Simulation summary

- ordered MoS1.25Te0.75 [P3m1], Va(Mo)^× (site 1 of 4), 36-atom cell: r2SCAN meta-GGA (remark: doubtful) total magnetization of the cell 0.277 μ_B, maximum site-projected spin moment 0.058 μ_B
- HfO2, Va(Hf)^× in a sheet, 36-atom cell: DFT (PBE) total magnetization of the cell 4 μ_B, maximum site-projected spin moment 0.276 μ_B
- AlSi2TaO8 [I-4m2]: DFT-LDA ε(0) 55.3
- TeSeO6 [P21/c]: PBE+D3(BJ) (remark: doubtful) reciprocal of the direction-averaged inverse hole effective mass 1.854 m0
- Ru [Cmcm]: DFT (PBEsol) atomic volume 13.3 A^3/atom [lab value: Ru (P63/mmc): volume = 13.55 Å³/atom (diffraction)]
- NiAl6(11-20) surface [R-3m], 5.6 Å film: MACE-MPA-0 (machine-learned potential) E_surf 1.05 J/m^2
- tetragonal KHF2(100) surface, 5.6 Å film: r2SCAN meta-GGA electron affinity (EA) 0.96 eV
- InGaAl4P6 [Cm]: DFT (PBEsol) reciprocal of the direction-averaged inverse hole effective mass 0.300 m0, ΔH_mix relative to GaAl2P3 (Imm2) and InAl2P3 (Imm2) 3.584 meV atom⁻¹
- Pd5CdAs [P4/mmm]: revPBE electronic density of states near the Fermi level (within about 0.4 eV) 0.383 states/eV per atom
- Nb2HfO6(001) surface [P42/mnm], 9.0 Å film: HSE06 hybrid DFT (remark: doubtful: the cells may differ in a second way, such as a distortion that only some of them made, so their differences needn't come from the stated change) calculated minimum direct band gap 2.132 eV
- YOI [P4/nmm]: DFT-LDA atomic volume 22.3 A^3/atom
- B33 ZrNi(110) surface [Cmcm], 12.5 Å film: DFT (PBE) WF 2.97 eV
- AgCuSn(001) surface [I4/mmm], 19.9 Å film: DFT (PBEsol) E_surf 0.87 J/m^2
- ordered Na0.75Li0.25Cl [Pm-3m]: r2SCAN meta-GGA (remark: doubtful: the cell and its end members may not have kept one structure) ΔH_mix relative to NaCl (Fm-3m) and LiCl (Fm-3m) 23.23 meV atom⁻¹
- Al4BP5 [Cm]: rSCAN (remark: doubtful: it includes the strain energy of another functional's geometry) ΔE_f -0.58 eV per atom
- BaCd2CTe(11-20) surface [P3m1], 6.6 Å film: DFT (PBEsol) calculated E_gap 0.72 eV
- LaYTe6 [Amm2]: DFT-LDA atomic volume 30.0 A^3/atom
- CaFCl(11-20) surface [P63/mmc], 7.8 Å film: HSE06@PBE calculated E_gap 6.85 eV
- ordered AlP0.2As0.8(010) surface [Cm], 8.0 Å film: DFT (PBEsol) E_surf 0.83 J/m^2
- Sn2AsPCl2 [Pm]: HSE06+D3(BJ)-ATM calculated E_gap 2.28 eV
- Mg2LaNi [Cmcm]: r2SCAN meta-GGA electronic density of states near the Fermi level (within about 0.4 eV) 0.588 states/eV per atom
- MgPb3I8 [P2/m], 2D slab, 2 layers: PBE0@PBE ionisation energy 6.92 eV
- SnSi3 [R3m]: DFT (PBEsol) calculated E_gap (HOMO-LUMO) 0.111 eV
- EuAl4 [I4/mmm]: DFT (PBEsol) magnetic moment 1.39 Bohr magnetons per atom [lab value: saturation moment per atom = 1.4 μB (tetragonal BaAl4-type, single crystal, 1.8 K, magnetisation isotherms up to 7 T)]
- WTaS2Se2 [P-6m2], S(W)^×, 24-atom cell, from the pure elements: MACE-MPA-0 (machine-learned potential) (remark: doubtful: it includes the strain energy of another functional's geometry) formation energy 4.37 eV
- Zr5Al2C3 [C2/m], W(Zr) (site 3 of 3), 1 in 15: PET-MAD-S 1.6 (machine-learned potential) energy of substitution 1.07 eV
- Hf2NbN3 [P-3m1]: revPBE electronic density of states near the Fermi level (within about 0.4 eV) 0.335 states/eV per atom
- Sc2ZnPb [P4/mmm]: DFT (PBEsol) electronic density of states near the Fermi level (within about 0.2 eV) 0.641 states/eV per atom, Fermi-surface average of v_F 3.144 10⁵ m/s
- LiBi [P4/mmm]: rSCAN Fermi-surface average of v_F 14.61 10⁵ m/s
- Pb2SSe [R-3m], (11-20) surface, 4.2 Å film: r2SCAN meta-GGA electron affinity (EA) 3.03 eV
- ordered GaAs0.2Sb0.8(100) surface [Imm2], 4.3 Å film: DFT (PBE) electron affinity (EA) 3.89 eV
- AgCuGeSe3(010) surface [Cm], 6.2 Å film: PBE+D3 calculated minimum direct band gap 0.606 eV